We ran rev-vdW-DF2 on Cu1 S3 Ta1 (Cmcm, no. 63) and found that its formation energy is -0.7 eV/atom. When Au1 S2 Tl1 (P2_1/c, no. 14) is calculated with r2SCAN meta-GGA, the calculated band gap is 0.6 eV. We ran GGA-PBE on Be9 Co6 Eu2 Si2 (R-3m, no. 166) and found that its formation energy is -0.1 eV/atom. When Pt2ThO4 (I41/a) is calculated with HSE06 hybrid DFT, the calculated band gap is 1.9 eV. When Fe3 Mg4 O8 (Immm, no. 71) is calculated with r2SCAN+U, the density is 4.35 g/cm³ and the energy above competing phases is 64 meV/atom. We ran GGA-PBE on Ru1 Sc1 Si1 (P-62m, no. 189) and found that its volume is 16 Å³/atom. When Ir3 La2 Si3 (I-4m2, no. 119) is calculated with GGA-PBE, the density is 10.10 g/cm³, the energy above competing phases is 36 meV/atom, the cohesive energy is 6.50 eV/atom and the states at Fermi level is 0.53 per eV per atom. We ran r2SCAN+U on NiO (Fm-3m) and found that its spin polarisation of a current along its best direction is 0.0 %, its largest altermagnetic splitting is 0.00 eV and its mean altermagnetic splitting is 0.000 eV. When ordered Rb2Mg0.5Hg0.5Te2 (I222, no. 23) is calculated with GGA-PBE, the formation energy is -0.9 eV/atom. When Mo5 P1 Si2 (I4/mcm, no. 140) is calculated with GGA-PBE, the density is 8.26 g/cm³, the energy above competing phases is 86 meV/atom, the cohesive energy is 5.88 eV/atom and the states at Fermi level is 0.88 per eV per atom. We ran r2SCAN meta-GGA on Ba2NiC2 (P-3m1) and found that its formation energy is -0.1 eV/atom. When Cs2Tl3Bi3 (R3m) is calculated with GGA-PBE, the volume is 43 Å³/atom. When KSr2GdS4 (I4/mmm) is calculated with r2SCAN meta-GGA, the volume is 27 Å³/atom. We ran r2SCAN meta-GGA on Ge (R-3m, no. 166) and found that its volume is 23 Å³/atom. Measurements on Ge (Fd-3m) find a volume of 22.64 Å³/atom (298 K, diffraction). When K2CdRuCl6 (Fm-3m) is calculated with r2SCAN+rVV10, the calculated band gap is 0.3 eV. We ran GGA-PBE on Te (Immm, no. 71) and found that its magnetic moment is 0.0 μB/atom. When C1 N1 Na1 O1 (Ima2, no. 46) is calculated with r2SCAN meta-GGA, the formation energy is -1.0 eV/atom. We ran r2SCAN+U on Al2 O4 V1 (Cmmm, no. 65) and found that its density is 4.34 g/cm³, its energy above competing phases is 507 meV/atom and its states at Fermi level is 0.01 per eV per atom. When Br6 Cd1 Nb1 (P312, no. 149) is calculated with r2SCAN+rVV10, the volume is 30 Å³/atom. We ran r2SCAN+U on Cr1 F3 O3 Re1 (P1, no. 1) and found that its volume is 13 Å³/atom. When Pb1 Zr3 (Pm-3m, no. 221) is calculated with GGA-PBE, the formation energy is -0.2 eV/atom. When Ac1 Ba2 Nb1 O6 (Fm-3m, no. 225) is calculated with GGA-PBEsol, the volume is 17 Å³/atom. When KAu5 (P6/mmm) is calculated with r2SCAN meta-GGA, the density is 13.25 g/cm³, the cohesive energy is 3.24 eV/atom and the states at Fermi level is 0.22 per eV per atom. When Hg1 Mo1 Te1 (Fmmm, no. 69) is calculated with r2SCAN+rVV10, the density is 9.14 g/cm³, the energy above competing phases is 12 meV/atom, the cohesive energy is 3.24 eV/atom and the states at Fermi level is 0.24 per eV per atom.